At the DFT-HSE06 level, RbTl2ScF6 (Fm-3m) shows a calculated electronic band gap of 6.03 eV.
According to DFT-r2SCAN, ScAl2N3 (Cmc21) has a calculated electronic band gap of 3.33 eV.
At the DFT-HSE06 level, monoclinic LuSbO4 (P2/c, #13) shows a calculated electronic band gap of 4.37 eV.
Experiment gives CsYCdSe3 (Cmcm) an optical gap of 2.54 eV (for light along the 11.1 Å axis, at an unstated temperature, by optical absorption, on a single crystal). According to r2SCAN+rVV10, orthorhombic CsYCdSe3 (Cmcm, #63) has a calculated electronic band gap of 2.66 eV.